Within r2SCAN meta-GGA, monoclinic YP5 [P2_1/m] (uniaxially strained by -1.6% along [010]) (remark: without LO-TO splitting) is found to have a top zone-centre optical mode of 511 cm⁻¹.
tetragonal V2Mn [I4/mmm] (-1% isotropic strain within the (110) plane) was studied in PET-OMat-S (machine-learned potential) (remark: without LO-TO splitting), where its top zone-centre optical mode equals 365 cm⁻¹.
monoclinic ordered Sr0.5Ca0.5N2 [C2] (uniaxially strained by +1% along [010]) was studied in HSE06 hybrid DFT (remark: without LO-TO splitting), where its top zone-centre optical mode equals 1664 cm⁻¹.
trigonal CsPdO6Cl [P312] was studied in HSE06 hybrid DFT (remark: without LO-TO splitting), where its top zone-centre optical mode equals 776 cm⁻¹.
Within DFT (PBEsol), tetragonal InGa4P2As3 [I-4m2] (remark: without LO-TO splitting) is found to have a top zone-centre optical mode of 346 cm⁻¹.
SrMgBr2 [R-3m] was studied in DFT-LDA (remark: without LO-TO splitting), where its top zone-centre optical mode equals 194 cm⁻¹.
Within DFT (PBEsol), CdSiP2 [I-42d] (remark: without LO-TO splitting) is found to have a top zone-centre optical mode of 476 cm⁻¹.
cubic ordered Mg0.75Cd0.25Te [P-43m] was studied in r2SCAN meta-GGA (remark: without LO-TO splitting), where its top zone-centre optical mode equals 269 cm⁻¹.
Within r2SCAN meta-GGA, LiHg2BSe4 [I-4] (remark: without LO-TO splitting) is found to have a top zone-centre optical mode of 559 cm⁻¹.
3R-NbS2 [R3m] was studied in optB88-vdW (remark: without LO-TO splitting), where its top zone-centre optical mode equals 376 cm⁻¹. Measurements on NbS2 (R3m) find a highest zone-centre phonon of 450 cm⁻¹ (3-layer polytype, Raman spectroscopy).
HgZn4STe4 [I-4] was studied in PBE0-1/3 (remark: without LO-TO splitting), where its top zone-centre optical mode equals 280 cm⁻¹.
AuSn2 [Pnnm] was studied in PET-OMat-S (machine-learned potential) (remark: without LO-TO splitting), where its top zone-centre optical mode equals 147 cm⁻¹.
Within r2SCAN meta-GGA, rhombohedral Ga3Al2AsSb4 [R3m] (remark: without LO-TO splitting) is found to have a top zone-centre optical mode of 332 cm⁻¹.
Within r2SCAN meta-GGA, orthorhombic Ba4SeS2Te [Pmmm] (uniaxially strained by +1% along [001]) (remark: without LO-TO splitting) is found to have a top zone-centre optical mode of 194 cm⁻¹.
Within MEAM (force field), D022 VPd3 (+2% isotropic strain within the (001) plane) (remark: without LO-TO splitting) is found to have a top zone-centre optical mode of 289 cm⁻¹.
Sc4PSe3 [Pm-3m] (+2% biaxial strain in the (111) plane, other dimensions held) was studied in r2SCAN meta-GGA (remark: without LO-TO splitting), where its top zone-centre optical mode equals 264 cm⁻¹.
Within HSE06 hybrid DFT, zincblende CoN (-4.5% uniaxial deformation along [110], cell otherwise fixed) (remark: without LO-TO splitting) is found to have a top zone-centre optical mode of 749 cm⁻¹.
Within HSE06 hybrid DFT, anti-NiAs-type NbN (uniaxially strained by +1.5% along [1-100]) (remark: without LO-TO splitting) is found to have a top zone-centre optical mode of 688 cm⁻¹.
trigonal In3Ga3N4Sb2 [P3m1] was studied in DFT (PBEsol) (remark: without LO-TO splitting), where its top zone-centre optical mode equals 653 cm⁻¹.
orthorhombic Ga4AlP4As [Imm2] was studied in MACE-MPA-0 (machine-learned potential) (remark: without LO-TO splitting), where its top zone-centre optical mode equals 423 cm⁻¹.
Within GFN1-xTB (tight binding), WZ GaAs (-1.5% isotropic strain within the (11-20) plane) (remark: without LO-TO splitting) is found to have a top zone-centre optical mode of 225 cm⁻¹. Experiment gives GaAs (P63mc) a highest zone-centre phonon of 267 cm⁻¹ (nanostructure, Raman scattering at room temperature).
RbLaIn2Cl6 [R3] was studied in r2SCAN meta-GGA (remark: without LO-TO splitting), where its top zone-centre optical mode equals 243 cm⁻¹.
monoclinic ordered WS1.5Te0.5 [Pm] was studied in rVV10 (remark: without LO-TO splitting), where its top zone-centre optical mode equals 391 cm⁻¹.
SrAgBi [I41md] (at 4 GPa) was studied in r2SCAN meta-GGA (remark: without LO-TO splitting), where its top zone-centre optical mode equals 172 cm⁻¹.
Within PET-MAD-S 1.6 (machine-learned potential), Ti2NbAu [P4/mmm] (remark: without LO-TO splitting) is found to have a top zone-centre optical mode of 265 cm⁻¹.
Within SevenNet-l3i5 (machine-learned potential), Li3Hg2In3Te8 [P-4] (remark: without LO-TO splitting) is found to have a top zone-centre optical mode of 319 cm⁻¹.
rhombohedral SnS2 [R-3m] was studied in PET-MAD-S 1.6+D3(BJ) (machine-learned potential) (remark: without LO-TO splitting), where its top zone-centre optical mode equals 371 cm⁻¹. As measured, SnS2 (P-3m1) has a highest zone-centre phonon of 339 cm⁻¹ (single crystal, room-temperature far-infrared reflectivity).
Within r2SCAN meta-GGA, orthorhombic GaAlNAs [Pmn2_1] (remark: without LO-TO splitting) is found to have a top zone-centre optical mode of 660 cm⁻¹.
monoclinic BiInS3 [P2_1/m] (-0.8% isotropic strain within the (010) plane) was studied in r2SCAN meta-GGA (remark: without LO-TO splitting), where its top zone-centre optical mode equals 313 cm⁻¹.
orthorhombic SrO2 [Cmcm] (uniaxially strained by +0.75% along [001]) was studied in r2SCAN meta-GGA (remark: without LO-TO splitting), where its top zone-centre optical mode equals 890 cm⁻¹. As measured, unstrained SrO2 (I4/mmm) has a highest zone-centre phonon of 865 cm⁻¹ (powder, Raman).
Within PET-OMat-S (machine-learned potential), rhombohedral Mg3Zn2S3Se2 [R3m] (remark: without LO-TO splitting) is found to have a top zone-centre optical mode of 371 cm⁻¹.
hexagonal Ca2AgCuAs2 [P-6m2] (using the Sr2AgCuAs2 cell parameters) was studied in r2SCAN meta-GGA (remark: without LO-TO splitting), where its top zone-centre optical mode equals 204 cm⁻¹.